Calculated properties

Task: estimate the rVV10 result for InLaCa2Si (I4mm, no. 107).
Answer: volume 29.6 Å³/atom

Task: estimate the PBEsol result for K2NiF4-type calcium orthogermanate (I4/mmm, no. 139) ((100) in-plane biaxial strain of -0.75%).
Answer: volume 11.5 Å³/atom
Experiment gives unstrained Ca2GeO4 (Pnma) a volume of 14.46 Å³/atom (295 K, diffraction).

Task: estimate the PBEsol result for Ag2Hg7 (P-31m, no. 162).
Answer: volume 21.1 Å³/atom

Q: What does r²SCAN give for AgPd2Zn (P4/mmm) (started as P4/mmm)?
A: The volume is 15.0 Å³/atom.

Q: What does r²SCAN give for Ga2Pt4TaSc (P-6m2, no. 187)?
A: The volume is 16.6 Å³/atom.

Q: What does PBEsol give for InCuPdHf (F-43m, no. 216)?
A: The volume is 16.5 Å³/atom.

Q: What does MACE-MPA-0+D3(BJ) (machine-learned potential) give for indium(III) fluoride (R-3c, no. 167) ((0001) in-plane biaxial strain of -1%)?
A: The volume is 15.2 Å³/atom.
Experimentally, unstrained InF3 (R-3c) has a volume of 15.19 Å³/atom (diffraction).

Q: What does HSE06 give for CoNi7 (R-3m, no. 166)?
A: The volume is 11.3 Å³/atom.

Task: estimate the HISS result for MoW5Ta6 (Immm, no. 71).
Answer: volume 16.6 Å³/atom

Task: estimate the PBEsol result for Sn7In2 (P-31m, no. 162) ((0001) in-plane biaxial strain of -0.5%).
Answer: volume 26.2 Å³/atom

Task: estimate the MACE-MPA-0 (machine-learned potential) result for MgAg2MnO4 (P2/m).
Answer: volume 12.4 Å³/atom

Q: What does PBEsol give for monoclinic RbCN (at a pressure of 0.5 GPa)?
A: The volume is 24.9 Å³/atom.

Q: What does r2SCAN+D3(BJ) give for Ta3MoSe6Te2 (Pmm2)?
A: The volume is 23.2 Å³/atom.

Q: What does HSE06 give for Hg2Cd2STe3 (P3m1, no. 156) ((0001) in-plane biaxial strain of +1%)?
A: The volume is 33.3 Å³/atom.

Task: estimate the HSE06 result for Hg2ZrSb (I-4m2, no. 119) ((001) in-plane biaxial strain of -2.4%).
Answer: volume 21.6 Å³/atom

Task: estimate the r²SCAN result for SnCdPb2Te4 (Imm2, no. 44).
Answer: volume 32.7 Å³/atom

Task: estimate the HSE06 result for AgNbSi2 (P4/nmm, no. 129).
Answer: volume 15.5 Å³/atom

Task: estimate the LDA result for Ni5Pt3Ge3Si5 (Cm, no. 8) (at a pressure of 3 GPa).
Answer: volume 13.1 Å³/atom

Q: What does HISS give for ZnPb3SSe3 (Cm, no. 8)?
A: The volume is 28.3 Å³/atom.

Q: What does r²SCAN give for GaInCu2Te4 (I-42m, no. 121)?
A: The volume is 28.8 Å³/atom.

Task: estimate the PBEsol result for RuTa5Ge2 (P-4m2, no. 115).
Answer: volume 16.1 Å³/atom

Task: estimate the PET-OMAD-S (machine-learned potential) result for Si7C3 (Cm).
Answer: volume 13.7 Å³/atom

Q: What does PET-MAD-S 1.6 (machine-learned potential) give for Sn2O (P42/mnm, no. 136)?
A: The volume is 21.3 Å³/atom.

Q: What does PET-OMat-S (machine-learned potential) give for In3ZnHf4 (I4/mmm, no. 139)?
A: The volume is 20.8 Å³/atom.